Computed values

## Ba$_2$CuO$_6$Te [No. 36]
r2SCAN+U results
G: 51.8 GPa
tensile modulus: 131 GPa

## Ni$_7$O$_8$ [No. 225]
r2SCAN+U results
largest local moment: 1.66 μB
saturation magnetization: 0.00 T
E(lowest non-FM order) − E(FM): -106.6 meV per magnetic atom

## PtS$_3$Si [No. 12]
r2SCAN+rVV10 results
net magnetization: 0.00 μB per atom

## Ga$_2$GeTe$_2$ [No. 160]
HSE06+D3 results
computed band gap: 0.67 eV

## C$_{16}$H$_{20}$B$_2$N$_2$ [No. 2]
r2SCAN+D4 results
density: 1.23 g cm⁻³
ΔE vs. competing phases: 300 meV per atom

## CuNi$_5$S$_4$ [No. 5], spin-orbit: if heavy
r²SCAN results
r2SCAN electron-phonon resistivity at room temperature in the lowest-resistivity direction, including any SOC correction: 25.37 micro-ohm cm
resistivity anisotropy ρ$_{max}$/ρ$_{min}$ (r2SCAN, with any spin-orbit correction): 1.42
phonon contribution to the resistivity at 77 K from Ziman's formula with the r2SCAN functional and any spin-orbit coupling (SOC) correction: 3.29 micro-ohm cm
relative increase in electron-phonon resistivity with temperature at room temperature in r²SCAN (spin-orbit correction included, if any): 0.392 % per K
τ$_{Drude}$ (300 K, r2SCAN, SOC-corrected where applicable): 19.6 fs
ω$_p$ (r2SCAN + SOC correction, if any): 2.88 eV

## As$_{12}$Fe$_3$IrY [No. 148], temperature: 300
r²SCAN results
κ$_L$,c(300 K) from DFT (r2SCAN) + phonon BTE: 1.65 W/m-K

## BaO$_3$S [No. 160]
DD-RSH-CAM with spin-orbit coupling results
computed band gap: 6.85 eV

## AuCuGa$_2$Te$_4$ [No. 7]
r²SCAN results
E$_{form}$: -0.30 eV per atom

## N$_2$NbTa [No. 6], (010) surface
r²SCAN results
surface formation energy: 2.71 J m-2

## LiNbO3-type NiO$_3$Ti
r2SCAN+U results
remark: without LO-TO splitting
highest Γ-point phonon frequency: 774 cm-1
experiment: NiO3Ti (R-3): highest zone-centre phonon = 705 cm⁻¹ (powder, Raman spectroscopy)

## RbTiO(NO3)3 [P21]
r2SCAN+rVV10 results
G: 8 GPa
tensile modulus: 20 GPa

## Sc3AlO6 [R-3], temperature: 300
r²SCAN results
κ$_L$,c(300 K) from DFT (r2SCAN) + phonon BTE: 15.66 W/m-K

## ReOsGaGe2 [I4mm]
r2SCAN+rVV10 results
average volume per atom: 14.2 Å3/atom

## Ba$_4$Bi$_2$O$_{12}$TaY [No. 8]
the Bethe-Salpeter equation (on r2SCAN's bands, from G0W0's gap) results
computed excitation energy of the lowest bright exciton (using the G0W0 quasiparticle gap): 2.39 eV

## PdTiZr$_2$ [No. 63]
r²SCAN results
E$_{form}$: -0.26 eV per atom